Calculated properties

compound & symmetry & case & method & remark & calculated band gap [eV] & experimental value \\
\hline
YLuSi₂O₇ & C2 & - & HSEsol & - & 6.5 & - \\
GeSi₂C₃ & P6₃mc & constrained to the TiSi₂C₃ lattice & HSE06 hybrid DFT & - & 2.7 & - \\
W₃Nb₅ & Cmm2 & - & DFT-LDA & - & 0.0 & - \\
BiPb2SbO6 & P4/mmm & at 4 GPa & optB88-vdW & - & 0.0 & - \\
Mo2S3Se & P-3m1 & +4.5% shear strain between [1-100] and [11-20] & HSE06@PBE & - & 1.0 & Mo2S3Se (alloy, P63/mmc): optical gap = 1.79 eV (1 layer, photoluminescence) \\
MgCd₃Zn₂S₆ & P3m1 & uniaxial strain ε = -0.75% along [11̄00] & HSE06@PBE & - & 2.3 & - \\
K₂AgBiI₆ & Fm3̄m & at 2 gigapascals & GGA-PBE & - & 0.6 & - \\
PtZrP₂ & P4/nmm & - & GGA-PBE & - & 0.0 & - \\
B2 MgAg & - & - & PBE+D3 & - & 0.0 & band gap = 0 eV (metallic, no gap) \\
MgInAlO₄ & R3m & +1.6% biaxial strain in (0001), no Poisson relaxation & GGA-PBEsol & - & 2.4 & - \\
BiIn3Se2Te4 & R3m & - & optB88-vdW & - & 0.0 & - \\
HfZrO₄ & Pc & [010] axis strained by +2%, remaining dimensions unchanged & HSE06@PBE & - & 5.8 & - \\
Al4PAs3 & I-42m & - & r2SCAN meta-GGA & - & 1.7 & - \\
AlCd₂InO₅ & P6₃/mmc & constrained to the ScCd₂InO₅ lattice & GGA-PBEsol & - & 0.2 & - \\
Sc3InAl2N6 & Cm & +1.5% biaxial strain in the (001) plane & r2SCAN+D3(BJ) & - & 1.6 & - \\
InGaAsBi & R3m & - & HSE06 hybrid DFT & - & 0.0 & - \\
CdZnO2 & P-4m2 & +1.5% uniaxial strain along [100], other dimensions held & DFT-LDA & - & 0.0 & - \\
3R-MoS₂ & R3m & uniaxial strain ε = +3.6% along [112̄0] & r2SCAN meta-GGA & - & 0.8 & - \\
In₂Ga₂As₃P & P3m1 & (101̄0)-plane biaxial strain: +1% & GGA-PBE & doubtful: so small a gap may close between the k-points & 0.0 & - \\
Mg₅ZnS₆ & C2/m & uniaxial strain ε = -1% along [100] & GLLB-SC & - & 3.4 & - \\
B3PAs2 & Imm2 & - & PBE0@PBE & - & 2.5 & - \\
cubic perovskite CsCaF₃ & - & - & GW (G₀W₀@PBE) & - & 10.4 & - \\
RuRhAl₂ & P4/mmm & - & GGA-PBE & - & 0.0 & - \\
NbW₃S₈ & Pmm2 & uniaxial strain ε = -1.2% along [001] & GFN1-xTB (tight binding) & - & 0.0 & - \\